crystal  symmetry  system  theory  remark  result  measured
Cd2Zn5STe6  No. 160  Ga_{Zn} center (site 2 of 5), 6.67% Ga  PBE+U  doubtful: the moment doesn't fit the electron count, so bands are partly filled on this k-mesh  calculated largest energy gap near the Fermi level 0.723 eV; calculated HOMO-LUMO energy gap ΔEHL 0.000 eV  -
Sn3TiS4Se4  No. 156  Zr_{Sn} center (site 3 of 3), 1 in 12  HSE06  -  calculated largest energy gap near the Fermi level 0.740 eV; calculated HOMO-LUMO energy gap ΔEHL 0.740 eV  -
NaNbO3  R3c  N substituting for O, 16.7% N  B3LYP  -  calculated largest energy gap near the Fermi level 1.016 eV; calculated HOMO-LUMO energy gap ΔEHL 0.000 eV; total magnetic moment per cell 1 μB; maximum site-projected spin moment 0.596 μB  undoped NaNbO3 (Pbcm): band gap 3.26 eV
CaZn3O4  No. 38  -  HSE06@PBE  -  calculated largest energy gap near the Fermi level 2.893 eV; calculated HOMO-LUMO energy gap ΔEHL 2.893 eV  -
ordered W0.5Mo0.5Se2  No. 187  -  HSE06@PBE  -  calculated largest energy gap near the Fermi level 1.246 eV; calculated HOMO-LUMO energy gap ΔEHL 1.246 eV  W0.5Mo0.5Se2 (monolayer, P63/mmc): optical gap 1.63 eV (monolayer, 12 K, photoluminescence)
Na2Si2Se5  Cmcm  neutral Si vacancy (site 1 of 2), 36-atom cell  PBE  -  calculated largest energy gap near the Fermi level 1.065 eV; calculated HOMO-LUMO energy gap ΔEHL 1.065 eV  -
In2GaAlO6  P-6m2  neutral Ga-on-In antisite, 30-atom cell  HSE06@PBE  -  calculated largest energy gap near the Fermi level 3.344 eV; calculated HOMO-LUMO energy gap ΔEHL 3.344 eV  -
ZnZrI6  No. 146  -  optB88-vdW  -  calculated largest energy gap near the Fermi level 1.338 eV; calculated HOMO-LUMO energy gap ΔEHL 1.338 eV  -
Au3AsS3  No. 161  Sb_{As} center, 1 in 4  HSE06@PBE  -  calculated largest energy gap near the Fermi level 1.859 eV; calculated HOMO-LUMO energy gap ΔEHL 1.859 eV  -
ordered GaP0.75As0.25  No. 156  Ge_{As} center, 1 in 4  LDA  -  calculated largest energy gap near the Fermi level 0.433 eV; calculated HOMO-LUMO energy gap ΔEHL 0.000 eV  GaP0.75As0.25 (alloy, F-43m): band gap 2.12 eV (300 K, indirect, single-crystal epitaxial film, optical measurement)
MgZnSSe  P3m1  -  HSE06  -  calculated largest energy gap near the Fermi level 3.147 eV; calculated HOMO-LUMO energy gap ΔEHL 3.147 eV  -
Hf3ZrO8  P-4m2  neutral Zr vacancy, 48-atom cell  PBEsol  -  calculated largest energy gap near the Fermi level 3.700 eV; calculated HOMO-LUMO energy gap ΔEHL 0.140 eV  -
tetragonal HfO2  -  La_{Hf} center, 1 in 8  AM05  -  calculated largest energy gap near the Fermi level 4.529 eV; calculated HOMO-LUMO energy gap ΔEHL 0.000 eV  undoped HfO2 (phase not stated): band gap 5.8 eV
ordered Ge1.5Si1.5N4  No. 166  Bi_{Ge} center, 1 in 6  PBE  -  calculated largest energy gap near the Fermi level 0.342 eV; calculated HOMO-LUMO energy gap ΔEHL 0.000 eV  -
ordered AlP0.2As0.8  No. 82  As_{Al}^0 center (next to 3 As and 1 P), 30-atom cell  PBE  -  calculated largest energy gap near the Fermi level 0.771 eV; calculated HOMO-LUMO energy gap ΔEHL 0.451 eV  -
LiAgCl2  No. 12  Na_{Li} center, 1 in 8  PBE0@PBE  -  calculated largest energy gap near the Fermi level 4.289 eV; calculated HOMO-LUMO energy gap ΔEHL 4.289 eV  -